crystal  space group  case  theory  remark  ionisation energy [eV]  observed
KNaGeF6  F-43m  (110) surface, 8.8 Å film  PBE  -  8.35  -
wurtzite AlAs  P63mc  (10-10) surface, 6.9 Å film  r2SCAN  -  5.66  AlAs (F-43m): ionisation energy 6 eV
(0 0 1)-oriented rock-salt lead monosulfide surface  -  slab thickness = 15.0 Å  PBEsol  -  4.28  PbS (Fm-3m): ionisation energy 5 eV (photoemission threshold)
trigonal platinum disulphide (PtS2)  P-3m1  two-dimensional crystal, layer number N = 1  r2SCAN+rVV10  -  6.66  -
(0 0 1)-oriented cubic ordered InP0.5As0.5 surface  P2_13  slab thickness = 11.1 Å  PBE+D3  -  4.91  -
(0 1 0)-oriented α-dilanthanum trisulfide surface  -  slab thickness = 8.2 Å  PBEsol+D3  -  4.71  -
4H-stannic selenide  -  two-dimensional crystal, 3-layer-thick film  r2SCAN+D3(BJ)  doubtful  6.19  -
muriate of potash (KCl)  -  (001)-cut slab, around 12 angstroms thick, outermost potassium swapped out for sodium  PBEsol  -  6.78  -
Al4P2AsSb  R3m  (11-20) surface, 4.0 Å film  HSEsol  -  6.15  -
monoclinic ordered Sn0.5Ge0.5SSe  C2/m  two-dimensional crystal, layer number N = 1  rev-vdW-DF2  -  6.01  -
(0 1 0)-oriented monoclinic ordered In0.25Al0.75As surface  Cm  slab thickness = 6.1 Å  PBEsol  -  5.28  -
(1 0 0)-oriented tetragonal ordered InAs0.4Sb0.6 surface  I-4m2  slab thickness = 9.2 Å  PBE  -  4.62  -
orthorhombic ordered W0.5Mo0.5O3  Pmn2_1  two-dimensional crystal, 2-layer-thick film  HSE06@PBE  -  9.95  -
(0 0 1)-oriented cubic sodium tetrathiophosphate surface  -  slab thickness = 10.4 Å  PBEsol  -  5.75  -
(1 0 0)-oriented orthorhombic NaGeNO surface  Pca2_1  slab thickness = 14.0 Å  HSE06@PBE  -  6.54  -
rutile (titanium(IV) oxide)  -  (1 0 0) slab, slab thickness = 13.9 Å  PBE  -  7.58  TiO2 (P42/mnm): ionisation energy 8 eV ((110) face)